Compound & Symmetry & Method & Calculated band gap [eV] & observed \\
\hline
monoclinic Bi$_3$Pt$_2$Sb & Pm, no. 6 & r2SCAN+rVV10 & 0.00 & - \\
monoclinic BiLuSrBaO$_6$ & Pc, no. 7 & HSE06 & 3.62 & - \\
orthorhombic Sn$_2$CuBa & Cmcm, no. 63 & r2SCAN+rVV10 & 0.00 & - \\
rhombohedral arsenic tritelluride & - & r2SCAN+rVV10 & 0.30 & As2Te3 (C2/m): band gap = 0.43 eV \\
monoclinic Bi$_3$SbS$_6$ & P2$_1$/m, no. 11 & HSE06 & 1.85 & - \\
CuGeAsSe & Pmn21 & HSE06 & 0.09 & - \\
rhombohedral ordered Mg$_{0.5}$Zn$_{0.5}$O & R$\bar{3}$m, no. 166 & HSE06 & 4.46 & Mg0.5Zn0.5O (alloy, P63mc): band gap = 4.5 eV (film) \\
Ca3GeN3 & R-3 & DD-RSH-CAM with spin-orbit coupling & 1.59 & - \\
monoclinic Ta$_2$ZrN$_4$ & C2/m, no. 12 & r²SCAN & 0.00 & - \\
orthorhombic tantalum oxyphosphate & Pnma, no. 62 & HSE06 & 4.60 & - \\
monoclinic Ga$_2$Se$_5$ & C2/m, no. 12 & r2SCAN+rVV10 & 1.40 & - \\
ferroelectric sodium nitrite & - & HSE06 & 4.40 & optical gap = 3.14 eV (single crystal, 298 K, approximate, optical absorption edge) \\
monoclinic InCoLa$_4$ & C2/m, no. 12 & r2SCAN+rVV10 & 0.00 & - \\
tetragonal CdAg$_2$SiTe$_4$ & I$\bar{4}$2m, no. 121 & r2SCAN+rVV10 & 0.66 & - \\
ZnAlAsS & R3m & r2SCAN+rVV10 & 1.80 & - \\
BaMnSe2 & Pnma & HSE06 & 2.65 & - \\